DFT results

compound  space group  system  functional  remark  result  experiment
Au5Ta  C2/m, monoclinic  at a pressure of 3 GPa  HISS+SOC  -  atomic volume 17 Å³ per atom  -
SrCaO2  R-3m  -  DFT-PBEsol  -  lowest optical-branch frequency at the BZ center (negative for an imaginary mode) 137.5 cm^-1; ε_∞ (isotropic average) 3.886; isotropically averaged refractive index n(λ → ∞) 1.971; optical anisotropy Δn (n_e − n_o) 0.001  -
wurtzite ZnTe  P6_3mc, hexagonal  +3% biaxial strain in (11-20), no Poisson relaxation  PBEsol+D3(BJ)  -  lowest optical-branch frequency at the BZ center (negative for an imaginary mode) 39.65 cm^-1  -
RhKCs2Cl6  Fm-3m, cubic  -  DFT-HSE06  -  calculated minimum direct band gap 3.285 eV  -
HgBeGe2P4  I-4, tetragonal  -  DFT (LDA)  -  electron effective mass m* 0.27 mₑ  -
ordered GaP0.4As0.6  I-4m2, tetragonal  -  PET-OMat-S (machine-learned potential)  -  lowest optical-branch frequency at the BZ center (negative for an imaginary mode) 60.44 cm^-1; directionally averaged lattice thermal conductivity κ_L at room temperature 23.30 W/m·K; in-plane (⊥ c) lattice thermal conductivity at room temperature 26.95 W/m·K; isotropic average of the lattice thermal conductivity tensor at room temperature in the absence of isotopic disorder 23.73 W/m·K  -
CuAuIn2Te4  I-4  -  DFT (LDA)  -  atomic volume 31 Å³ per atom  -
3R-NbS2  R3m, rhombohedral  (0001) plane strained biaxially by -0.5%  GFN1-xTB (tight binding)  doubtful: it relaxed to a cell whose proportions differ from the given one's by over 8%  calculated VBM–CBM gap 0.0 eV  unstrained NbS2 (phase not stated): band gap = 0 eV (a metal, no gap)
WCaO4  P2/c, monoclinic  (100) plane strained biaxially by -0.8%  DFT-r2SCAN  -  atomic volume 13 Å³ per atom  unstrained WCaO4 (I41/a): volume = 13.04 Å³/atom (298 K, diffraction)
W3TaTi2  Cmmm, orthorhombic  -  TM  -  formation energy per atom 0.0 eV per atom  -
InAlLi2SeS3  P1, triclinic  -  DFT-r2SCAN  -  crystal density 3.109 g/cc; mean nearest-neighbour distance 2.349 Å; cell parameter a 5.683 Å; unit-cell parameter b 5.741 Å; cell parameter along the c axis 6.728 Å; average distance from Al to its 4 nearest neighbors 2.295 Å  -
Ca2Pt3Au  R-3m  -  vdW-DF-C09  -  DOS near E_F (about ±0.2 eV) 0.576 states/eV per atom  -
zinc-blende GaP  F-43m, cubic  -  DFT-PBEsol  doubtful  directionally averaged lattice thermal conductivity κ_L at room temperature 103.0 W/m·K; isotropic average of the lattice thermal conductivity tensor at room temperature in the absence of isotopic disorder 115.3 W/m·K  thermal conductivity = 110 W/(m K) (300 K)
ordered VI0.75Br1.25  Cm, monoclinic  -  r2SCAN+D3(BJ)  not the ground state; doubtful  reciprocal of the direction-averaged inverse hole effective mass 3.931 mₑ  -
Zn5S4Se  I-4  -  DFT-PBEsol  -  electron effective mass m* 0.15 mₑ  -
CdZnMg4As4  Cm, monoclinic  -  rev-vdW-DF2  doubtful: it includes the strain energy of another functional's geometry  formation energy per atom -0.3 eV per atom  -
monoclinic HfO2  P2_1/c, monoclinic  at a pressure of 6 GPa  DFT-HSE06  -  calculated VBM–CBM gap 5.8 eV  HfO2 (P21/c) at ambient pressure: band gap = 5.9 eV
Co2CaSi2  I4/mmm, tetragonal  uniaxial strain ε = +2% along [110]  DFT-HSE06  without LO-TO splitting  highest-frequency Γ mode without LO–TO splitting 398 cm^-1  -
AlBAs2  P-4m2  +1.6% uniaxial strain along [001], other dimensions held  TPSSh  -  calculated VBM–CBM gap 1.2 eV  -
ordered MgS0.2Se0.8  R3m, rhombohedral  -  SevenNet-l3i5+D3(BJ) (machine-learned potential)  -  lowest optical-branch frequency at the BZ center (negative for an imaginary mode) 34.24 cm^-1  -
Sn2BaF6  Immm, orthorhombic  -  DD-r2SCANH  -  calculated VBM–CBM gap 6.0 eV  -
Ti3MoGe2  P4/mmm  -  DFT-PBEsol  -  lowest optical-branch frequency at the BZ center (negative for an imaginary mode) 89.85 cm^-1  -
InWTiC  P-6m2, hexagonal  -  DFT-r2SCAN  -  basal-plane resistivity due to electron-phonon scattering at room temperature 39.27 μΩ cm; phonon-limited electrical resistivity ρ_c at room temperature 66.46 μΩ cm; e-ph coupling constant 0.453; electron mean free path at room temperature 3.913 nm  -
RbKLiP  P63mc  -  rVV10  doubtful: it relaxed to a cell whose proportions differ from the given one's by over 8%  electron effective mass m* 0.12 mₑ  -